Computed values

Y₂InGa (space group Amm2, No. 38) by r2SCAN+rVV10 (remark: doubtful) -> mean magnitude of the group velocity on the Fermi surface 3.075 10⁵ m/s
Ca6Sn2O (space group Fm-3m) by TASK -> theoretical minimum direct band gap 1.113 eV
TaRu3AlZn (space group I4/mmm) by r2SCAN+SOC -> V/N 14.2 Å3/atom
GaAlAsSb (space group Pmc2₁, No. 26) by PBEsol+D3(BJ) -> lowest optical phonon frequency at Γ (imaginary shown as negative) 41.88 cm⁻¹
MoZn5 (space group Cmmm) by PBEsol -> lowest optical phonon frequency at Γ (imaginary shown as negative) 113.6 cm⁻¹
ScAlO₃ (space group R3c, No. 161) by r2SCAN -> K0 195 GPa [lab value: ScAlO3 (orthorhombic perovskite, Pnma): bulk modulus 232 GPa (298 K)]
NiCu₃Mg₂ (space group P-3m1, No. 164) by PBEsol -> E_form 0.17 eV/atom
Au₂ZnGeTe₄ (space group I-4, No. 82) by LDA -> E_form -0.07 eV/atom
Rb3WO3F3 (space group R3) by r2SCAN -> effective mass of electrons 2.74 m_0
V₂Co (space group I4/mcm, No. 140) by HSE06 -> theoretical band gap 0.00 eV
TiVW2N4 (space group Pmm2) by MACE-MPA-0 (machine-learned potential) -> isotropic shear modulus μ (Hill approximation) 175.0 GPa, E_Hill 458.4 GPa, VRH Poisson's ratio 0.309, isotropic aggregate VP 7.475 km/s, vt (polycrystal) 3.927 km/s, ΘD (elastic) 616.1 K
CaSnTe₂ (space group P4/mmm, No. 123) by LDA -> theoretical minimum direct band gap 0.172 eV
TlHF₂ (space group R-3m, No. 166), +1% uniaxial strain along [0001], other dimensions held by PBEsol -> lowest optical phonon frequency at Γ (imaginary shown as negative) 71.44 cm⁻¹, mean electronic dielectric constant ε∞ 2.452, n∞ (orientational average) 1.566, optical anisotropy Δn (ne − no) -0.031
Ti₃Pt₄ (space group I4/mmm, No. 139), +0.8% uniaxial strain along [100] by MEAM (force field) (remark: without LO-TO splitting) -> highest Γ-point phonon frequency 318 cm⁻¹
BaAu₂SnSe₄ (space group I222, No. 23) by PBEsol (remark: doubtful) -> average lattice thermal conductivity at 300 K 0.549 W/(m·K), isotropic average of the lattice thermal conductivity tensor at 300 K in the absence of isotopic disorder 0.550 W/(m·K)
Sr₂IrGe (space group R3m, No. 160) by OFR2 -> V/N 32.1 Å3/atom
Ca₂Co₂AgAuGe₄ (space group C222, No. 21) by r2SCAN (remark: not the ground state; doubtful) -> V/N 18.5 Å3/atom
Na3Sr3P2Sb (space group P-62m) by DD-RSH-CAM -> theoretical band gap 1.56 eV
BaSrCa₂Bi₂O (space group I4mm, No. 107) by PBEsol -> ΘD (elastic) 225.3 K
delta-Ga₂O₃ by r2SCAN (remark: without LO-TO splitting) -> highest Γ-point phonon frequency 724 cm⁻¹ [lab value: Ga2O3 (monoclinic beta, C2/m): highest zone-centre phonon 766.9 cm⁻¹ (single crystal, 293 K, polarized micro-Raman)]
VCu₃ (space group Pm-3m, No. 221) by r2SCAN -> E_form 0.17 eV/atom
Ti₃MoWAl (space group I4/mmm, No. 139) by PET-MAD-S 1.6 (machine-learned potential) -> E_form -0.20 eV/atom
Nb₄AsP₃ (space group C2, No. 5), -1.5% biaxial strain in the (001) plane by mBEEF -> DOS near EF (about ±0.2 eV) 0.100 states/eV per atom
In₂TlAl₂Sb₅ (space group Imm2, No. 44) by HSE06 -> theoretical minimum direct band gap 0.474 eV
Li2CdI4 (space group P-42m), +1.2% biaxial strain in the (001) plane by LDA (remark: without LO-TO splitting) -> highest Γ-point phonon frequency 333 cm⁻¹
MgCd₅ (space group P-62m, No. 189) by HSE06 -> V/N 21.9 Å3/atom
Co2NiGe2 (space group R3m) by r2SCAN -> density 9.085 g cm⁻³, mean distance to the closest neighbouring atom 2.350 Å, unit cell dimension a 3.879 Å, c 13.54 Å, avg. NN distance at the Ge site (14 neighbors) 2.656 Å
SnGeSi4 (space group P3m1) by HSE06 -> V/N 22.8 Å3/atom
PdAlTe₄ (space group C2/m, No. 12), -2.4% biaxial strain in the (001) plane by r2SCAN+SOC -> DOS near EF (about ±0.2 eV) 0.412 states/eV per atom
Mo3Ru (space group P2/m) by HSE06 (remark: doubtful: it includes the strain energy of another functional's geometry) -> E_form 0.13 eV/atom
Ti₂MoAl₃ (space group Cmmm, No. 65) by r2SCAN+SOC -> V/N 15.6 Å3/atom
Zr2Al (space group I4/mcm) by LDA -> E_form -0.34 eV/atom